- S6 Te2 W3 Zr1 (#44): r²SCAN+D3(BJ) volume 20.9 Å³/atom
- Pd2 V1 (#71), (010) plane strained biaxially by -1%: HSE06 volume 13.9 Å³/atom; vs observed: unstrained Pd2 V1 (Immm): volume = 14.18 Å³/atom (diffraction)
- GaAlAs2 (Cm): MACE-MPA-0 (machine-learned potential) volume 23.6 Å³/atom
- Cd5 S3 Sn1 Te3 (#8): PBEsol volume 24.2 Å³/atom
- InN (P42/mnm), -0.5% biaxial strain in the (001) plane: TM volume 16.3 Å³/atom; vs observed: unstrained InN (P63mc): volume = 15.39 Å³/atom (diffraction)
- ordered ZrPtSe2.5Te1.5 (#156), (0001) plane strained biaxially by -2.4%: rev-vdW-DF2 volume 24.2 Å³/atom
- Nb1 P1 V2 (#63): PBEsol volume 13.8 Å³/atom
- stannite-type CZGSe: PBE0-1/3 volume 22.0 Å³/atom; vs observed: volume = 21.73 Å³/atom (diffraction)
- Br2 Cs1 H1 (#140): LDA volume 30.9 Å³/atom
- downeyite (selenium(IV) oxide): rev-vdW-DF2 volume 14.7 Å³/atom; vs observed: volume = 14.65 Å³/atom (173 K, diffraction)
- Mo1 S6 Se2 Sn3 (#6): rev-vdW-DF2 volume 23.0 Å³/atom
- H3 Li1 O2 (#12), (001) plane strained biaxially by -1.5%: HSE06+D3 volume 7.2 Å³/atom; vs observed: unstrained H3 Li1 O2 (C2/m): volume = 7.59 Å³/atom (diffraction)
- C18H8N4S2 (#12), at a pressure of 1 GPa: r²SCAN+D3(BJ) volume 9.9 Å³/atom
- Bi2 Ge1 Mg1 (#123): PET-OMat-S (machine-learned potential) volume 26.7 Å³/atom
- As1 Ga1 H1 Na1 (#186): MACE-MPA-0 (machine-learned potential) volume 19.0 Å³/atom
- Ca1 Ni1 Si2 (#194), -1% uniaxial strain parallel to [0001]: PBEsol volume 16.7 Å³/atom
- V6WSi (Pm-3): r²SCAN volume 13.5 Å³/atom
- ordered PbS0.5Te0.5 (#160), (0001) plane strained biaxially by +0.5%: SevenNet-l3i5 (machine-learned potential) volume 31.2 Å³/atom
- MgB2GeO6 (R-3), at 2 GPa: PET-MAD-S 1.6 (machine-learned potential) volume 8.6 Å³/atom
- BaMoO4 (barium molybdate) (#88), at a pressure of 16 GPa: r²SCAN volume 14.1 Å³/atom
- Ba4 O12 Ru2 Ta1 Zr1 (#166), (0001) plane strained biaxially by -0.5%: MACE-MPA-0 (machine-learned potential) volume 14.8 Å³/atom
- Ga2 N1 P1 (#160), at a pressure of 8 GPa: PET-MAD-S 1.6 (machine-learned potential) volume 14.7 Å³/atom
- Ge1 Mg1 Na2 S4 (#121): PET-MAD-S 1.6+D3(BJ) (machine-learned potential) volume 19.9 Å³/atom
- Ga3 Sn1 Sr2 Zn4 (#115), (110) plane strained biaxially by +1.2%: r²SCAN volume 21.5 Å³/atom
- Ga1 Se4 V1 (#30): PET-OMat-S (machine-learned potential) volume 21.4 Å³/atom
- C6H16Ga2Cl4N2 (P-1): r²SCAN+D3(BJ) volume 11.3 Å³/atom
- V2TiZr2N5 (R3m): r²SCAN volume 10.2 Å³/atom
- ordered Al2Sn0.5Ge0.5Te (#82): HSE06 volume 28.5 Å³/atom
- VSn2TaO8 (Immm): r²SCAN volume 11.6 Å³/atom
- Ba5Ga5Sn (P-6m2), -2.4% biaxial strain in the (0001) plane: r²SCAN volume 30.4 Å³/atom
- Hf2IrPdSi2 (Pmn21): r²SCAN volume 15.8 Å³/atom
- Mo1 Rh8 (#139), (001) plane strained biaxially by -2%: r²SCAN volume 13.6 Å³/atom